| Compound | Symmetry | Case | Functional | Remark | Average volume per atom [Å³/atom] | experimental value |
|---|---|---|---|---|---|---|
| Ge3 Y1 | No. 63 | - | r2SCAN | - | 20.7 | - |
| Cl3 Cu1 Mg1 | No. 148 | - | PBEsol | - | 21.1 | - |
| Fe7 Ni1 | No. 47 | -2.25% (001) biaxial strain | r2SCAN | - | 11.3 | - |
| Cr3 Mn4 | No. 139 | - | PET-OMat-S (machine-learned potential) | - | 11.3 | - |
| C28H14S2 | No. 2 | - | r2SCAN+D3(BJ) | doubtful: the cell isn't fully relaxed | 10.1 | volume = 10.58 Å³/atom (297 K, diffraction) |
| Y5LiIn4 | P4/mmm | at 3 GPa | r2SCAN | - | 24.9 | - |
| Pb1 S1 | No. 63 | 8 GPa | r2SCAN+rVV10 | - | 22.7 | Pb1 S1 (Fm-3m) at ambient pressure: volume = 26.15 Å³/atom (diffraction) |
| I5 P1 | No. 129 | - | BEEF-vdW | doubtful: it relaxed to a cell whose proportions differ from the given one's by over 8% | 46.8 | - |